Compound & Space group & Case & Method & Result & measured \\
\hline
ZnHfN2 & P3m1 & +4.5% uniaxial strain along [0001], other dimensions held & r2SCAN meta-GGA & ⟨d$_{NN}$⟩ 2.079 Å; d$_{min}$(Zn–first shell) 2.003 Å; d$_{max}$ from Zn to its first coordination shell 2.182 Å & - \\
HgLi$_{2}$SiS$_{3}$Te & Cm & - & DD-RSH-CAM & calculated band gap 2.46 eV & - \\
Al$_{2}$ScSi$_{2}$ & P$\bar{3}$m1 & - & DFT-LDA & average volume per atom 17.6 Å³ per atom & - \\
anti-ReO3 copper nitride & - & +0.75% biaxial strain in the (001) plane & PET-OMat-S (machine-learned potential) & average volume per atom 14.0 Å³ per atom & unstrained Cu3N (Pm-3m): volume 13.87 Å³/atom (diffraction) \\
Ni$_{2}$TiZrGe$_{4}$ & P4mm & at 15 GPa & DFT-LDA & average volume per atom 13.3 Å³ per atom & - \\
KBa2TlI6 & R3 & - & HSE06 hybrid DFT & calculated band gap 4.75 eV & - \\
Cd5STe4 & I-4m2 & - & vdW-DF-cx & calculated minimum direct band gap 0.605 eV & - \\
SnPt$_{4}$Ti$_{4}$Si$_{3}$ & P$\bar{4}$3m & - & DFT (PBEsol) & bulk modulus K 172 GPa & - \\